First-principles data

Task: estimate the r2SCAN result for CsK2Ag3C6 (space group C2/m).
Answer: average volume per atom 26 Å³/atom

Task: estimate the rev-vdW-DF2 result for SOBr2 (space group P21/m, No. 11).
Answer: average volume per atom 26 Å³/atom

Q: What does r2SCAN give for AlZnMg2 (space group P21/m, No. 11) (P21/m configuration, 0% heteroatomic pairs)?
A: The average volume per atom is 19 Å³/atom.

Q: What does MS1 give for fluorite-type Sn2Pt?
A: The average volume per atom is 22 Å³/atom.
Measurements on it find a volume of 22.19 Å³/atom (diffraction).